Calculated properties

According to LDA (VWN), orthorhombic LiCuO2 in Cmcm (remark: doubtful: it includes the strain energy of another functional's geometry) has a ΔE (vs. C2/m phase) of 71.86 meV/atom.
Experiment gives CsSn0.5Ge0.5Br3 (alloy, Pm-3m) a band gap of 1.9 eV (diffuse reflectance). At the PBEsol0 level, tetragonal ordered CsSn0.5Ge0.5Br3 in P4/mmm shows a computed E_gap of 1.20 eV.
At the GGA-PBEsol level, PtPdNi2Si4 in Pm (+2.4% biaxial strain in the (010) plane) shows a computed E_gap of 0.00 eV.
At the r2SCAN meta-GGA level, a two-dimensional (2D) nanosheet of indium(I) fluoride shows a CBM effective mass of 0.46 m_0.
Experiment gives LiMnPO4 (Pnma) a volume of 10.81 Å³/atom (diffraction). At the GGA-PBEsol level, lithiophilite (lithium manganese(II) phosphate) (remark: not the ground state) shows a volume of 10.6 Å³ per atom.
According to GGA-PBE, rhombohedral ordered Cd0.8Zn0.2Se0.8Te0.2 in R3m (+2% strain along the [0001] axis, no transverse cell relaxation) has a mean NN distance of 2.663 angstrom, a shortest Cd–X distance (X in the first shell) of 2.694 angstrom and a longest Cd bond length in the first coordination shell of 2.886 angstrom.
According to GGA-PBE, monoclinic Pt2PdNiSi4 in Pm has a lattice parameter along the a axis of 5.505 angstrom, a lattice constant b of 3.544 angstrom, a length of lattice vector c of 5.952 angstrom, a crystallographic density D_x of 9.546 g/cm3, a mean NN distance of 2.392 angstrom and a β (conventional cell) of 90.26 degrees.
In experiments on ZnS (zinc blende, F-43m), the formation enthalpy is -203 kJ/mol (298 K). At the PBE+D3(BJ) level, 15R-zinc(II) sulfide (remark: doubtful: it includes the strain energy of another functional's geometry) shows a heat of formation of -0.91 eV/atom.
In experiments on NiSi (orthorhombic, Pnma), the density is 5.97 g/cm³ (calculated from X-ray lattice constants). At the GGA-PBEsol level, cubic nickel monosilicide in F-43m shows a crystallographic density D_x of 4.383 g/cm3, a mean NN distance of 2.202 angstrom, a lattice parameter along the a axis of 5.085 angstrom and a shortest Ni nearest-neighbor distance of 2.202 angstrom.
According to SevenNet-0 (machine-learned potential), orthorhombic TiMoN2 in Pmm2 has a heat of formation of -1.01 eV/atom.
According to PBE0@PBE, orthorhombic ordered Sn0.5Ge0.5O2 in Pnc2 has a computed E_gap of 3.40 eV.
According to HSEsol, La2PbHfO6 in R-3 has a computed E_gap of 3.55 eV.